Simulation summary

tetragonal cadmium difluoride(110) surface (space group P42/mnm, No. 136), 7.2 Å thin film; HSE; theoretical lowest direct band-gap energy E_dir 4.750 eV [measured: bulk CdF2 (Fm-3m): smallest direct gap = 8.4 eV]
rhombohedral nickel(IV) oxide (space group R-3m, No. 166), isolated sheet, N = 3 layers; HSE06+D3; theoretical lowest direct band-gap energy E_dir 2.954 eV
WMoS3Te (space group Pm); evGW0@r²SCAN; theoretical lowest direct band-gap energy E_dir 1.757 eV
RaPo (space group Fm-3m), (110) surface, 12.9 Å film; HSE12; theoretical lowest direct band-gap energy E_dir 1.679 eV